First-principles data

Compound & Symmetry & Case & Method & Remark & Result & measured \\
\hline
InSbSe4 & No. 1 & - & HSE06+D3(BJ) & doubtful: it includes the strain energy of another functional's geometry & E_form -0.2 eV atom⁻¹ & - \\
orthorhombic AgCNS & No. 58 & uniaxial strain ε = +2% along [001] & rSCAN & - & average electron effective mass 0.77 m₀ & - \\
Ba3V2O8 & No. 166 & +1% isotropic strain within the (0001) plane & PET-OMat-S (machine-learned potential) & - & energy relative to the unstrained structure 1.101 meV atom⁻¹; mean biaxial stress (tension positive) 1.040 GPa & - \\
SnHg2STe2 & No. 164 & - & DFT-r2SCAN & - & E_form -0.1 eV atom⁻¹ & - \\
MgZrCo2 & No. 225 & - & MS1 & - & E_form -0.2 eV atom⁻¹ & - \\
YNiGeSi & No. 63 & - & PET-OMat-S (machine-learned potential) & - & volume per atom 17 Å^3/atom & - \\
CaCo2Pb2 & No. 139 & - & DFT-HSE06 & - & volume per atom 21 Å^3/atom & - \\
CrMoN2 & No. 123 & - & PBEsol+DMFT & - & long-time d-shell moment in the paramagnet (maximum over sites) 2.274 μ_B; maximum instantaneous local moment of a d shell 2.746 μ_B & - \\
WAs & No. 109 & - & DFT-HSE06 & - & average DOS within approximately ±0.2 eV of the Fermi level 0.460 states/eV per atom; ⟨v_F⟩ 5.180 10⁵ m/s & - \\
Hf2Ti2MoIr3 & No. 119 & +1% isotropic strain within the (001) plane & DFT-r2SCAN & - & energy relative to the unstrained structure 3.815 meV atom⁻¹; mean biaxial stress (tension positive) 4.051 GPa & - \\
CB4Cl6O & No. 160 & at 1 GPa & PET-OMat-S+D3(BJ) (machine-learned potential) & - & volume per atom 20 Å^3/atom & CB4Cl6O (R3m) at ambient pressure: volume = 22.69 Å³/atom (292 K, diffraction) \\
CF4 phase II & - & at 0.5 GPa & HSE06+D3 & - & theoretical smallest valence-to-conduction band gap at the same k-point 12.04 eV & - \\